We ran PET-OMat-S (machine-learned potential) on AlGaAs2 [Cm] (Cm order with 56% unlike pairs) and found that its average volume per atom is 23.7 Å³/atom.

When orthorhombic MnCoNi<sub>2</sub> [Pmmm] (uniaxial ε_[001] = -4.5%, ε<sub>⊥</sub> = 0) is calculated with CHGNet 0.3.0 (machine-learned potential), the ΔE vs. the undeformed cell is 21.23 meV/atom and the uniaxial stress σ (positive in tension) is -15.34 GPa.

We ran DFT (LDA) on tetragonal Rb<sub>2</sub>InAlSe<sub>4</sub> [I-42m] and found that its hole effective mass (harmonic mean over directions) is 0.553 m_0.

When orthorhombic Zr<sub>2</sub>TiSiO<sub>8</sub> [Cmmm] is calculated with DFT-PBEsol, the hole effective mass (harmonic mean over directions) is 1.955 m_0.

When tetragonal HfZr<sub>2</sub>TiS<sub>8</sub> [P-42m] is calculated with DFT (r2SCAN), the calculated E<sub>g</sub>^dir is 0.933 eV.

When trigonal ScInN<sub>2</sub> [P-3m1] is calculated with DFT-PBEsol, the heat of formation is -0.96 eV atom⁻¹.

We ran PET-OMAD-S (machine-learned potential) on monoclinic ZrO2 [P21/c] (+1.5% biaxial strain in the (001) plane) and found that its average volume per atom is 11.8 Å³/atom. As measured, unstrained ZrO2 (P21/c) has a volume of 11.73 Å³/atom (298 K, diffraction).

When rhombohedral GeSi<sub>5</sub>N<sub>8</sub> [R-3m] (biaxial ε<sub>∥</sub> = -0.75%, (0001) plane) is calculated with DFT-PBEsol, the ΔE vs. the undeformed cell is 2.466 meV/atom and the mean in-plane stress σ<sub>∥</sub> (positive = tensile) is -5.941 GPa.

We ran WC on hexagonal HfC [P6<sub>3</sub>/mmc] and found that its DOS within ~0.2 eV of E<sub>F</sub> is 0.088 states/eV per atom.

We ran DFT-PBEsol on an atomically thin sheet of BiSbSe<sub>3</sub> (+4% in-plane biaxial strain) and found that its lowest ω<sub>opt</sub>(Γ) (< 0 if imaginary) is 43.87 cm-1.

When Mo2C [P-31m] is calculated with DFT-PBE, the average volume per atom is 12.6 Å³/atom.

When tetragonal W<sub>3</sub>MoO<sub>12</sub> [I4mm] (+2.4% biaxial strain parallel to (001), zero out-of-plane strain) is calculated with PW91 (remark: doubtful: the gap is so narrow that the bands may be inverted), the hole effective mass (harmonic mean over directions) is 1.688 m_0.

When monoclinic ZrSi<sub>7</sub>C<sub>8</sub> [Pm] is calculated with DFT (r2SCAN), the average volume per atom is 11.0 Å³/atom.

We ran WC on PdNi3Sn2Si2 [Pm] and found that its DOS within ~0.2 eV of E<sub>F</sub> is 0.456 states/eV per atom.

When rhombohedral Li<sub>2</sub>TaNbO<sub>6</sub> [R3] ([11-20]–[0001] shear strain: +0.75%) is calculated with DFT-PBE, the calculated energy gap is 3.51 eV.

We ran SevenNet-0 (machine-learned potential) on an atomically thin sheet of BiTeCl (uniaxial strain of +0.8% parallel to the shortest primitive vector) and found that its ΔE vs. the undeformed cell is 0.189 meV/atom and its in-plane uniaxial stress (+ tensile, − compressive) is 0.139 N/m.

When cubic Li<sub>3</sub>Sb [Fm-3m] is calculated with DFT-PBE, the average volume per atom is 17.6 Å³/atom. Experiment gives Li3Sb (Fm-3m) a volume of 17.64 Å³/atom (diffraction).

We ran TPSS on orthorhombic PtPdSi<sub>2</sub> [Pmn2<sub>1</sub>] and found that its DOS within ~0.2 eV of E<sub>F</sub> is 0.253 states/eV per atom.

When an atomically thin sheet of PbSnCl<sub>4</sub> is calculated with PET-OMat-S (machine-learned potential), the average two-dimensional elastic modulus E<sub>2D</sub> is 15.90 N/m.

When a sheet of Zn2SnBr6 is calculated with DFT-PBE, the CBM depth below vacuum is 3.58 eV.

When cubic Hf<sub>3</sub>SnO<sub>8</sub> [Pm-3m] is calculated with r2SCAN+rVV10, the average volume per atom is 10.7 Å³/atom.

When orthorhombic NbWCP [Pmma] is calculated with DFT-PBEsol, the heat of formation is -0.22 eV atom⁻¹.

When hexagonal AlN [P-6m2] is calculated with DFT-PBEsol (remark: doubtful: it includes the strain energy of another functional's geometry), the relative energy vs. the wurtzite polymorph is 768.7 meV/atom.

When tetragonal Rb<sub>3</sub>K<sub>3</sub>Au<sub>2</sub>O<sub>2</sub> [P-4m2] is calculated with SevenNet-0 (machine-learned potential), the average volume per atom is 32.9 Å³/atom.